| Formula | Symmetry | System | Functional | Result | observed |
|---|---|---|---|---|---|
| Be₄Cu₃Y₂ | No. 166 | - | GGA-PBE | net spin moment 0.0 μB/atom | - |
| K₂Na₂O₄Si | No. 2 | - | r²SCAN | cell volume per atom 15 Å³/atom | - |
| Be₄CMgN₂ | No. 166 | - | HSE | calculated direct band gap 5.31 eV | - |
| RbAg3Se2 | C2/m | - | r²SCAN | crystallographic density Dx 6.24 g/cm^3; energy above the convex hull of competing phases -15 meV atom⁻¹; cohesive energy per atom 2.92 eV atom⁻¹ | - |
| BeO₅Se₂ | No. 5 | - | diffusion Monte Carlo on cohesion (with LDA's fixed nodes, against r2SCAN+rVV10) | DMC correction to the cohesive energy -0.26 eV atom⁻¹ | - |
| AuBr₄Cs | No. 14 | - | GGA-PBE | cell volume per atom 41 Å³/atom | - |
| Gd₂Ge₂Mg | No. 127 | - | GGA-PBE | heat of formation -0.8 eV atom⁻¹ | - |
| post-spinel NaO₄Ru₂ | - | - | r²SCAN | max. atomic moment 0.80 μB; net magnetization 0.00 T; abs((N_↑ − N_↓)/(N_↑ + N_↓)) at EF 0.0 %; energy by which FM order is favored over the best competing order -10 meV per magnetic atom | - |
| H₄La₂Te | No. 164 | - | r2SCANh | calculated band-gap energy 1.6 eV | - |
| B₂C₂V₃ | No. 166 | - | GGA-PBE | heat of formation -0.6 eV atom⁻¹ | - |
| Co₃Ni₂Y | No. 191 | j: 1.1, double counting: fixed, kelvin: 600 | PBEsol+DMFT at 600 K with J = 1.1 eV and a fixed double counting, paramagnetic | paramagnetic DMFT band gap 0.0 eV; mass enhancement m*/m from DFT+DMFT 2.4; coefficient of the T-linear electronic heat capacity per formula unit in DMFT 98.0 mJ/(mol K²); largest long-lived local moment along one axis in paramagnetic DMFT 0.9 μB; largest equal-time local moment ⟨m_z²⟩^(1/2) from dynamical mean-field theory (DMFT) 1.68 μB | - |
| ClF₅Ti₂ | No. 12 | - | r2SCAN+rVV10 | cell volume per atom 16 Å³/atom | - |
| Fe₃Mo₂O₁₈V₃ | No. 143 | - | r2SCAN+U | net spin moment 0.0 μB/atom | - |
| Cd₂Te₃Tl₂ | No. 12 | - | r²SCAN | cell volume per atom 36 Å³/atom | - |
| Ba9P4Br6 | C2/m | - | r²SCAN | crystallographic density Dx 4.06 g/cm^3; energy above the convex hull of competing phases 28 meV atom⁻¹; cohesive energy per atom 4.03 eV atom⁻¹ | - |
| rubidium bromate | No. 160 | - | r2SCAN+rVV10 | net spin moment 0.0 μB/atom | - |
| chalcopyrite As₂BeSn | No. 122 | - | r²SCAN | cell volume per atom 22 Å³/atom | - |
| Br₂Mg₃S₄Si | No. 141 | - | HSE | calculated band-gap energy 1.3 eV | - |
| BaO₆Se₂Zn | No. 148 | - | GGA-PBE | net spin moment 0.0 μB/atom | - |
| CsCaFeTe3 | Cmcm | - | r2SCAN+rVV10 | net spin moment 0.0 μB/atom | - |
| nickel disulfide | No. 14 | NSP calculation | r2SCAN+rVV10 | heat of formation -0.4 eV atom⁻¹ | NiS2 (Pa-3): formation enthalpy = -124.9 kJ/mol (298 K) |
| K2C3O7 | P1 | - | r²SCAN | cell volume per atom 15 Å³/atom | - |
| Mg₂N₃Ta | No. 12 | - | r2SCAN, on the structure from r2SCAN, of the electrons alone, at long wavelengths | index of refraction computed with r²SCAN 2.703; r2SCAN birefringence 0.362 | - |
| LiBe3CrS5 | P3m1 | - | GGA-PBE | heat of formation -1.0 eV atom⁻¹ | - |